DFT results

According to HSE06 hybrid DFT, the (010) surface of MgHg4SeTe4 (space group Imm2) (4.6 Å film) has a calculated band gap of 1.8 eV.

At the rev-vdW-DF2 level, La2PbI2 (space group C2/m) shows a calculated band gap of 0.2 eV.

At the optPBE-vdW level, CaPdIn6 (space group P4/mmm) shows a calculated band gap of 0.0 eV.

According to HSE06 hybrid DFT, a (11-20) film of intermetallic ScInAl (thickness ≈ 14 Å, Cd substituted for the outermost Al) has a calculated band gap of 0.0 eV.

According to r2SCAN meta-GGA, an intermetallic Au4Ag3(110) slab (space group #71) (11.7 Å thick) has a calculated band gap of 0.0 eV.

At the HSE12 level, a CaLaPTe(11-20) slab (space group #160) (10.8 Å thick) shows a calculated band gap of 1.5 eV.

At the r2SCAN+D3(BJ) level, S3Ta2Te3W (space group #8) shows a calculated band gap of 0.0 eV.

According to r2SCAN+rVV10, a BrF3PdRb2(110) slab (space group #38) (3.6 Å thick) (remark: doubtful: the cells may differ in a second way, such as a distortion that only some of them made, so their differences needn't come from the stated change) has a calculated band gap of 2.4 eV.

At the TASK level, AsPN2F4 (space group Cm) shows a calculated band gap of 6.1 eV.

According to HSEsol, the (010) surface of BeCd2SeTe2 (space group Imm2) (4.3 Å film) has a calculated band gap of 2.4 eV.

At the r2SCAN meta-GGA level, a Cl6PoRb2(101) slab (space group #87) (6.0 Å thick) shows a calculated band gap of 3.8 eV.

According to HSE06 hybrid DFT, an intermetallic YRh2Zn4(001) slab (space group #136) (10.3 Å thick) has a calculated band gap of 0.0 eV.

According to DFT-LDA, CuHg2AlS4 (copper mercury aluminum sulfide) (space group #82) has a calculated band gap of 0.3 eV.

According to HSE06 hybrid DFT, a monoclinic Ba2BiO6Sb(010) slab (6.0 Å thick) has a calculated band gap of 3.7 eV.

According to HSE06 hybrid DFT, a sheet of CdCl2-type CoCl2 (space group R-3m) (1 layer) has a calculated band gap of 4.1 eV. As measured, CoCl2 (R-3m) has a band gap of 3.9 eV (film, 1 layer, scanning tunnelling spectroscopy at low temperature).

According to HSE06 hybrid DFT, an intermetallic Y4RuCu3(110) slab (space group #123) (9.6 Å thick) has a calculated band gap of 0.0 eV.

According to r2SCANh, AsP2SbSn2Zn2 (space group #1) has a calculated band gap of 1.0 eV.

According to HSE06 hybrid DFT, the (100) surface of Ti8Si (space group I4/mmm) (4.3 Å film) has a calculated band gap of 0.0 eV.

According to DFT-LDA, InGaSSe (space group Pmn21) has a calculated band gap of 1.0 eV.

According to HSE06 hybrid DFT, an intermetallic PtCu2(10-10) slab (space group #164) (6.9 Å thick) has a calculated band gap of 0.0 eV.

At the HSE06 hybrid DFT level, intermetallic PtCu2Al (space group #12) shows a calculated band gap of 0.0 eV.

At the BEEF-vdW level, Ag2In4BiSbTe4 (space group C222) shows a calculated band gap of 0.0 eV.

According to HSE06+D3(BJ), a sheet of PdCuBr6 (palladium copper bromide) (space group #12) (2-layer) has a calculated band gap of 1.5 eV.

According to HSE06 hybrid DFT, the (110) surface plane of MgCu2SnSe4 (magnesium copper tin selenide) (space group #31) (10.6 Å thick) has a calculated band gap of 1.6 eV.

According to HSEsol, intermetallic YNiAl3 (space group #62) has a calculated band gap of 0.0 eV.

At the N12-SX level, Cs2F4H2Si (space group #12) shows a calculated band gap of 7.3 eV.

At the r2SCAN meta-GGA level, the (010) surface of TiTaO4 (space group P21/c) (9.4 Å film) shows a calculated band gap of 0.5 eV.

According to HSE06 hybrid DFT, a Hg2S4Si(101) slab (space group #121) (10.1 Å thick) has a calculated band gap of 2.7 eV.

At the DFT (PBEsol) level, a (001) film of VPd (about 12 Å thick, with Co for the outermost Pd) shows a calculated band gap of 0.0 eV.

At the HSE06 hybrid DFT level, an intermetallic Ti3Mo2Pt(110) slab (space group #123) (6.7 Å thick) shows a calculated band gap of 0.0 eV.

According to HSE06 hybrid DFT, an AsGa3InSb3(11-20) slab (space group #160) (6.5 Å thick) has a calculated band gap of 0.7 eV.

At the HSE06 hybrid DFT level, an AlGeO3(11-20) slab (space group #162) (7.3 Å thick) shows a calculated band gap of 4.1 eV.